{"compound": "Ga₄TeSeS₂", "system": "two-dimensional crystal", "method": "WC", "computed band gap [eV]": 1.3}
{"compound": "HfSiO₄ (hafnium(IV) silicate)", "space_group": "Cmmm", "method": "DFT-HSE06", "computed band gap [eV]": 3.5, "experimental value": "HfSiO4 (amorphous): band gap = 6.0 eV"}
{"compound": "CoNiSi₄", "space_group": "P4/mmm", "system": "(001)-plane biaxial strain: -1%", "method": "DFT-PBEsol", "V/N [Å³ per atom]": 13}
{"compound": "C₅Si₉", "space_group": "R3m", "method": "DFT-PBE", "average DOS within approximately ±0.4 eV of the Fermi level [states/eV per atom]": 0.225}
{"compound": "TiSiO₄ (titanium orthosilicate)", "space_group": "F4̄3m", "method": "DFT-PBE", "low-frequency dielectric constant": 5, "experimental value": "Ti0.5Si0.5O2 (alloy): static permittivity = 23 (sol-gel film calcined at 600 C, 0.5 kHz to 13 MHz, approximate)"}
{"compound": "Li₂ZrWO₆", "space_group": "R3", "method": "vdW-DF-cx", "m_h* (harmonic average over directions) [m₀]": 2.250}
{"compound": "SrPbRu₂O₆", "space_group": "Amm2", "method": "MACE-MPA-0 (machine-learned potential)", "V/N [Å³ per atom]": 13}
{"compound": "Al₂SeS", "system": "two-dimensional crystal", "method": "r2SCAN+D3(BJ)", "computed band gap [eV]": 2.3}
{"compound": "SnPtSe4", "system": "sheet", "method": "DFT (LDA)", "electron affinity (EA) [eV]": 5.0}
{"compound": "PbMg₂Se₃", "space_group": "P3̄m1", "method": "PET-MAD-S 1.6 (machine-learned potential)", "compression modulus [GPa]": 59}
{"compound": "In2Ag3Sn2", "space_group": "C2/m", "system": "+2.25% shear strain between [100] and [010]", "method": "DFT (LDA)", "average DOS within approximately ±0.2 eV of the Fermi level [states/eV per atom]": 0.347}
{"compound": "Cs₂CdSeSO₆", "space_group": "R3̄m", "system": "R3̄m configuration, 0% heteroatomic pairs", "method": "DFT-r2SCAN", "ΔE_f [eV/atom]": -1.6}
{"compound": "tetragonal BaTiO3", "space_group": "P4mm", "system": "+0.75% biaxial strain in the (100) plane", "method": "CHGNet 0.3.0+D3(BJ) (machine-learned potential)", "V/N [Å³ per atom]": 13, "experimental value": "unstrained BaTiO3 (P4mm): volume = 12.85 Å³/atom (diffraction)"}
{"compound": "LaYSc2O6", "space_group": "P-3m1", "system": "-1.5% biaxial strain in the (0001) plane, other dimensions held", "method": "LAK", "computed minimum direct energy gap [eV]": 3.817}
{"compound": "HfSSe", "space_group": "P3m1", "system": "+1% [112̄0] uniaxial strain", "method": "PBE+D3(BJ)", "average strain perpendicular to the loading direction [%]": -0.181}
{"compound": "MgZnSe₂", "space_group": "P3m1", "method": "DFT-PBE", "V/N [Å³ per atom]": 25}
{"compound": "NbWTi2O8", "space_group": "Cm", "method": "DFT-r2SCAN", "average DOS within approximately ±0.4 eV of the Fermi level [states/eV per atom]": 0.135}
{"compound": "EuCoZn4", "space_group": "Pmma", "method": "PBE+U", "V/N [Å³ per atom]": 18}
{"compound": "FeRu", "space_group": "P4/mmm", "system": "+1% [100] uniaxial strain", "method": "DFT-PBEsol", "remark": "doubtful; without LO-TO splitting", "highest phonon wavenumber at q = 0 (without LO–TO splitting) [1/cm]": 163}
{"compound": "SiGe", "space_group": "Cm", "method": "DFT-PBE", "average of the 4 shortest interatomic distances from the Ge site [Å]": 2.449}
{"compound": "SrMn3Ir4O12", "space_group": "Im-3", "method": "DFT-r2SCAN", "largest on-site spin moment [μ_B]": 3.930}
{"compound": "AlH3", "space_group": "Pnnm", "system": "-1% uniaxial strain along [100]", "method": "DFT-PBEsol", "V/N [Å³ per atom]": 9, "experimental value": "unstrained AlH3 (Pnnm): volume = 9.52 Å³/atom (293 K, diffraction)"}
{"compound": "Mg₂GeSiN₄", "space_group": "Pc", "system": "+1.5% [010] uniaxial strain", "method": "DFT-PBE", "unit cell dimension a [Å]": 5.118, "b-axis lattice constant [Å]": 5.510, "lattice constant c [Å]": 8.288, "density [g/cm3]": 3.702, "average distance from each atom to its closest neighbor [Å]": 1.856, "min. Mg–1NN distance [Å]": 2.071}
{"compound": "PbSi₅N₈", "space_group": "R3̄m", "system": "(0001)-plane biaxial strain: -0.75%", "method": "DFT-PBE", "unit cell dimension a [Å]": 5.658, "lattice constant c [Å]": 14.43, "density [g/cm3]": 5.724, "average distance from each atom to its closest neighbor [Å]": 1.865, "min. N–1NN distance [Å]": 1.782, "largest N–ligand distance in the first coordination shell [Å]": 2.144}
{"compound": "D022 vanadium trialuminide", "system": "+3.6% biaxial strain in (001), no Poisson relaxation", "method": "DFT-r2SCAN", "remark": "without LO-TO splitting", "highest phonon wavenumber at q = 0 (without LO–TO splitting) [1/cm]": 345}
{"compound": "Ga₂Al₃Sb₅", "space_group": "C2", "method": "DFT-r2SCAN", "V/N [Å³ per atom]": 29}
{"compound": "Li₂Pd₃SeO₈", "space_group": "R3̄m", "method": "DFT-PBE", "ΔE_f [eV/atom]": -0.7}
{"compound": "wurtzite InP", "space_group": "P63mc", "method": "revPBE", "lowest optical phonon frequency at Γ (imaginary shown as negative) [1/cm]": 52.98}
{"compound": "ZrSi₂O₆", "space_group": "C222", "method": "DFT-PBEsol", "density [g/cm3]": 2.622, "average distance from each atom to its closest neighbor [Å]": 1.658, "unit cell dimension a [Å]": 5.183, "b-axis lattice constant [Å]": 9.908, "lattice constant c [Å]": 6.004, "average of the 4 shortest interatomic distances from the Zr site [Å]": 1.946}
{"compound": "ZrSiC₂", "space_group": "P6₃mc", "method": "HSE06@PBE", "computed minimum direct energy gap [eV]": 1.347}
{"compound": "PbGeSTe", "space_group": "R3m", "method": "DFT-r2SCAN", "density [g/cm3]": 6.553, "average distance from each atom to its closest neighbor [Å]": 2.822, "unit cell dimension a [Å]": 4.195, "lattice constant c [Å]": 21.92, "average of the 3 shortest interatomic distances from the Pb site [Å]": 2.802}
{"compound": "InGa₃Al₂As₆", "space_group": "P3m1", "system": "(112̄0)-plane biaxial strain: +1%", "method": "GFN1-xTB (tight binding)", "V/N [Å³ per atom]": 24}